First-principles data

VNi₂Si₃ [P-4m2, #115] by LDA (remark: doubtful: it includes the strain energy of another functional's geometry) → E_form -0.41 eV per atom
BaIn₆Ga₂ [P4/mmm, #123] by r2SCAN → E_form -0.21 eV per atom
La3MnGaS7 [P63] by SevenNet-0 (machine-learned potential) (remark: not the ground state) → E_form -1.65 eV per atom
BaMg3La2 [P4/mmm] by r2SCAN+D3(BJ) (remark: doubtful: it includes the strain energy of another functional's geometry) → E_form -0.08 eV per atom
Nb₅Ga₃ [I4/mcm, #140] by PBEsol → E_form -0.37 eV per atom; vs measured: formation enthalpy = -212 kJ/mol (give or take 0.018, by direct synthesis calorimetry)
YTi2Rh3 [P4/mmm] by MACE-MPA-0 (machine-learned potential) → E_form -0.77 eV per atom
AuSnSbTe3 [P21/m] by r2SCAN (remark: doubtful: it includes the strain energy of another functional's geometry) → E_form -0.07 eV per atom
HfZr7N8 [P-6m2] by r2SCAN+rVV10 → E_form -1.98 eV per atom
Eu2Zn4Si3Ge [Amm2] by PBEsol → E_form -0.44 eV per atom
Fe2Ni3Cu [P4/mmm] by HSE06 (remark: doubtful: it includes the strain energy of another functional's geometry) → E_form -0.08 eV per atom
Mo2SSe3 [Pm] by rev-vdW-DF2 → E_form -0.65 eV per atom
ordered Hf₀.₇₅Zr₀.₂₅Se₁.₅Te₀.₅ [Cm, #8], two-dimensional crystal, 1 layer by PET-OMat-S (machine-learned potential) (remark: doubtful: it includes the strain energy of another functional's geometry) → E_form -1.22 eV per atom
MnFe₄Ni [Amm2, #38] by r2SCAN (remark: doubtful) → E_form -0.01 eV per atom
WRh₄Pt₄ [I4/mmm, #139] by optPBE-vdW (remark: doubtful: it includes the strain energy of another functional's geometry) → E_form -0.18 eV per atom
Co₃Cu₄ [R3m, #160] by MACE-MPA-0 (machine-learned potential) → E_form 0.07 eV per atom
ordered CdSiSb₀.₅P₀.₅As [C2, #5] by PBEsol → E_form -0.06 eV per atom
CuIn4AlSe8 [P-42m] by optB88-vdW → E_form -0.58 eV per atom
CaBi2O4 [C2/m] by PBEsol+D3(BJ) (remark: doubtful: it includes the strain energy of another functional's geometry) → E_form -1.86 eV per atom
Hf₃PtS₄Te₄ [P2/m, #10], two-dimensional crystal, 1 layer by r2SCAN+D3(BJ) → E_form -0.95 eV per atom
MoRu3Ge4 [R3] by PET-OMAD-S (machine-learned potential) → E_form -0.27 eV per atom
W₂MoGe₂Si₄ [I4mm, #107] by PBEsol → E_form -0.35 eV per atom
ordered Sr₀.₅Ca₁.₅RuGa [Cm, #8] by r2SCAN → E_form -0.24 eV per atom
RhAl3 [P63/mmc] by r2SCAN+D3(BJ) → E_form -0.69 eV per atom
Ti₂Ta [P6/mmm, #191] by HSE06 (remark: doubtful: it includes the strain energy of another functional's geometry) → E_form 0.07 eV per atom
BaSr₄Nb₄O₁₅ [P3m1, #156] by r2SCAN → E_form -3.26 eV per atom
K₂LiAgTiS₄ [P1, #1] by r2SCAN → E_form -1.25 eV per atom
hexagonal strontium nickelate by r2SCAN → E_form -1.94 eV per atom
CsCl-type HfRu by r2SCAN → E_form -0.90 eV per atom; vs measured: formation enthalpy = -183.6 kJ/mol (calorimetry)
Pt₂Pd₇ [P-31m, #162] by MACE-MPA-0 (machine-learned potential) → E_form -0.02 eV per atom
CuI₂Br [P2₁/m, #11] by SevenNet-l3i5 (machine-learned potential) → E_form -0.26 eV per atom
Ti₆GeSi₂ [P-62m, #189] by PET-OMat-S (machine-learned potential) → E_form -0.64 eV per atom
In3Ga4P2As5 [Cm] by MACE-MPA-0 (machine-learned potential) → E_form -0.30 eV per atom